AuMoZr2 (P4/mmm) by MACE-MPA-0 (machine-learned potential) -> elastic constant C44 41.77 GPa, Poisson's ratio (Hill average) 0.337, longitudinal speed of sound in a polycrystal 4.305 km/s, transverse speed of sound in a polycrystal 2.136 km/s, elastic Debye temperature 266.4 K
chalcopyrite silver indium sulfide, -0.5% uniaxial strain along [110] by r2SCAN -> hole mass (harmonic mean over directions) 0.357 m_e, energy relative to the unstrained cell 0.111 meV/atom, uniaxial stress, positive in tension -0.225 GPa
CrMo4 (I4/m) by TM -> theoretical band gap 0.00 eV
TaFe2P2 (P-3m1) by SevenNet-l3i5 (machine-learned potential) -> lowest optical phonon at the zone centre (negative if imaginary) -89.69 cm⁻¹
titanium phosphide (I4_1md) by HSE06 -> magnetic moment 0.42 μB per atom
AlAuZn2 (P4/mmm), on the lattice of Ag2AuAl by PBEsol (remark: doubtful) -> mean Fermi velocity 10.75 10⁵ m/s
Y4SeO2 (R-3m) by MACE-MPA-0 (machine-learned potential) -> formation energy -2.11 eV per atom
chalcopyrite lithium thioindate (I-42d) by PET-OMat-S (machine-learned potential) -> volume 23.3 Å³ per atom; vs experiment: LiInS2 (Pna21): volume 22.43 Å³/atom (diffraction)
InCdRbI4Br2 (C2), +0.75% biaxial strain in the (001) plane by PBEsol -> volume 41.3 Å³ per atom
phosphorus trifluoride (Ama2), at 8 GPa by MACE-MPA-0+D3(BJ) (machine-learned potential) -> volume 13.0 Å³ per atom
ZrFe4Hf (F-43m), +1% uniaxial strain along [001] by PBEsol -> volume 13.7 Å³ per atom
Y2S3 (Fddd), +1% biaxial strain in the (001) plane by HSE06 -> theoretical band gap 2.76 eV; vs experiment: unstrained Y2S3 (monoclinic, P21/m): band gap 2.58 eV
Ni2SSe (P-4m2), on the lattice of Pt2SSe by PBEsol+SOC (remark: doubtful) -> largest spin moment on one atom 0.084 μB
Pt2Ni2Rh (C2/m) by SCAN+rVV10 -> density of states within about 0.2 eV of the Fermi level 0.958 states/eV per atom, spin polarisation near the Fermi level -33.60 %, largest spin moment on one atom 0.964 μB
C22H18N4O6S2 (P2_1/c) by HSE06+D3 -> theoretical band gap 2.08 eV
Ba4Si3O10 (I4/mmm) by SOGGA11 -> theoretical smallest direct gap 2.681 eV
Heusler LuNi2Sn (Fm-3m) by PBEsol -> volume 15.7 Å³ per atom; vs experiment: volume 15.97 Å³/atom (diffraction)
TaW3 (Immm), -3% biaxial strain in the (100) plane by PET-OMAD-S (machine-learned potential) -> energy relative to the unstrained cell 38.14 meV/atom, mean in-plane stress, positive in tension -13.48 GPa
La3Cu3Sb4 (I-43d), +0.75% biaxial strain in the (110) plane by r2SCAN -> theoretical band gap 0.38 eV
ZnAg4Sr (P-6m2), +1% biaxial strain in the (0001) plane by PBEsol -> energy relative to the unstrained cell 1.318 meV/atom, mean in-plane stress, positive in tension 1.064 GPa
Ru4Ir3 (Imm2) by r2SCAN -> formation energy 0.00 eV per atom
ZnIrLa (P-62m) by LDA (VWN) -> theoretical band gap 0.00 eV
SnSb3 (Pmm2) by r2SCAN -> formation energy 0.03 eV per atom
Ru8Si (I4/mmm), +2.4% uniaxial strain along [110], other dimensions held by r2SCAN -> mean distance to the nearest neighbour 2.625 Å, shortest distance from Ru to its first shell of neighbours 2.614 Å, longest distance from Ru to its first shell of neighbours 2.775 Å